First-principles data

tetragonal Mg1 O6 Sn5 in P4mm (under biaxial strain of +1.6% in the (001) plane) was studied in DFT (LDA), where its V/N equals 17.0 Å³ per atom.

Y2Ru2GeSi in Pmn21 (+1% uniaxial strain along [100]) was studied in DFT-PBE, where its V/N equals 18.5 Å³ per atom.

cubic AlV2O4 was studied in DFT (r2SCAN), where its V/N equals 10.2 Å³ per atom. In experiments on AlV2O4 (Fd-3m), the volume is 9.82 Å³/atom (diffraction).

Within DFT-PBEsol, tetragonal Al1 In2 N4 Y1 in I-4m2 is found to have a V/N of 12.1 Å³ per atom.

Within DFT-PBEsol, Cu in Fm-3m is found to have a V/N of 11.3 Å³ per atom. Experimentally, it has a volume of 11.81 Å³/atom (diffraction).

Within PBE+U, orthorhombic Al1 Ba2 Cr1 O5 in Imma is found to have a V/N of 14.4 Å³ per atom.

Within vdW-DF, rhombohedral Pt1 S8 Sn3 in R-3m (under biaxial strain of -0.8% in the (0001) plane) is found to have a V/N of 24.8 Å³ per atom.

Within PW91, delafossite CuInO2 in R-3m is found to have a V/N of 14.4 Å³ per atom. Experiment gives CuInO2 (R-3m) a volume of 13.60 Å³/atom (diffraction).

orthorhombic Mo1 Se8 Ta1 W2 in Pmm2 (under biaxial strain of +2% in the (010) plane) was studied in GFN1-xTB (tight binding), where its V/N equals 19.4 Å³ per atom.

rhombohedral WS2 (under biaxial strain of -1.5% in the (0001) plane) was studied in PBE+D3(BJ), where its V/N equals 17.0 Å³ per atom. In the lab, unstrained WS2 (R3m) shows a volume of 17.74 Å³/atom (diffraction).

orthorhombic Ag3 Li1 in Cmmm was studied in PET-MAD-S 1.6 (machine-learned potential), where its V/N equals 16.7 Å³ per atom.

trigonal ordered CdSe0.5Te0.5 in P3m1 (-2% uniaxial deformation along [1-100]) was studied in DFT-PBEsol, where its V/N equals 30.7 Å³ per atom.